Fe$_2$NS$_3$ (Cc, monoclinic) by DFT (r2SCAN) => total magnetic moment per atom 0.16 Bohr magnetons per atom
CGaNbZr (P3m1, trigonal), P3m1-ordered, unlike-pair fraction 33% by DFT (r2SCAN) => density of electronic states g(E) within roughly 0.4 eV on either side of the Fermi level 0.332 states/eV per atom, ΔE relative to the P$\bar{6}$m2 ordered structure (33% unlike pairs) -1.742 meV/atom
Ni$_3$Pd$_2$Rh (P4/mmm, tetragonal) by DFT (PBEsol) => calculated band gap 0.00 eV
FePt (R$\bar{3}$m, rhombohedral) by DFT (r2SCAN) => total magnetic moment per atom 1.70 Bohr magnetons per atom; vs expt.: FePt (L1_0, P4/mmm): saturation moment per atom = 1.7 μB (approximate value, magnetometry)
AuCu3-type Pt$_3$Pu by DFT (PBEsol) => volume 16.9 A^3/atom; vs expt.: volume = 17.32 Å³/atom (diffraction)
21R-silicon carbide, at 6 gigapascals by PET-MAD-S 1.6 (machine-learned potential) => volume 10.1 A^3/atom; vs expt.: SiC (P3m1) at ambient pressure: volume = 10.34 Å³/atom (diffraction)
Ag$_4$Ca$_5$Pd (P4/mmm, tetragonal), +1% axial strain in the [100] direction by hybrid DFT (HSE06) => calculated band gap 0.00 eV
NbF5 (P4/n) by HSE06+D3 => calculated band gap 7.18 eV
CdZrSi2O7 (C2), -3% uniaxial strain along [100] by GW (G₀W₀@HSE06) => calculated band gap 6.50 eV
AgAl$_4$Co$_2$Ir (C2, monoclinic) by MACE-MPA-0 (machine-learned potential) => formation energy -0.48 eV/atom
Cd5ZnS4Te2 (P3m1) by GAM => formation energy -0.44 eV/atom
C$_4$CuInN$_4$ (P$\bar{4}$3m, cubic) by hybrid DFT (HSE06) => calculated minimum direct energy gap 4.709 eV
Ag$_4$In$_3$Sn$_3$ (P3m1, trigonal) by DFT (PBEsol) => density of electronic states g(E) within roughly 0.2 eV on either side of the Fermi level 0.329 states/eV per atom
Ta$_4$Te$_{10}$W (R3m, rhombohedral) by r2SCAN+rVV10 => volume 27.0 A^3/atom
tetrafluorosilane (SiF$_4$) (C2/c, monoclinic), +2% isotropic strain within the (001) plane by DD-r2SCANH => calculated band gap 15.52 eV
Au3Cu2 (P-3m1) by PBEsol+D3(BJ) => volume 15.4 A^3/atom
V2Mo3 (R-3m) by hybrid DFT (HSE06) => calculated band gap 0.00 eV
C$_3$Si$_7$ (Cm, monoclinic) by SCAN => density of electronic states g(E) within roughly 0.2 eV on either side of the Fermi level 0.097 states/eV per atom
BeMg$_2$Se$_2$Te (P3m1, trigonal) by DFT (PBEsol) (remark: without LO-TO splitting) => highest optical phonon frequency at Γ 507 1/cm
AsCaNSr$_2$ (Imma, orthorhombic) by DFT (r2SCAN) => formation energy -1.16 eV/atom
Co$_6$RhRu (Pmm2, orthorhombic), -1% isotropic strain within the (001) plane by DFT (PBEsol) => density of electronic states g(E) within roughly 0.2 eV on either side of the Fermi level 1.128 states/eV per atom, spin polarisation near the Fermi level -7.93 %, largest atomic spin magnetic moment 1.621 Bohr magnetons, average in-plane stress (tensile positive) -4.822 GPa
NbV$_4$ (R$\bar{3}$m, rhombohedral) by EV93 => density of electronic states g(E) within roughly 0.2 eV on either side of the Fermi level 1.701 states/eV per atom
C$_2$N$_2$Te$_3$ (Pnma, orthorhombic), +1.2% isotropic strain within the (100) plane by r2SCAN+D3(BJ) (remark: doubtful) => orientationally averaged effective hole mass (harmonic average) 0.925 m_e
Ga$_2$SSb$_2$Se$_5$ (Cm, monoclinic), -1.5% axial strain in the [001] direction by HSE06+D3 => lattice parameter a 20.03 Å, unit-cell parameter b 3.736 Å, cell parameter along the c axis 6.782 Å, mass density 5.533 g/cm³, mean nearest-neighbour distance 2.576 Å, shortest Ga–neighbor distance in the first coordination shell 2.452 Å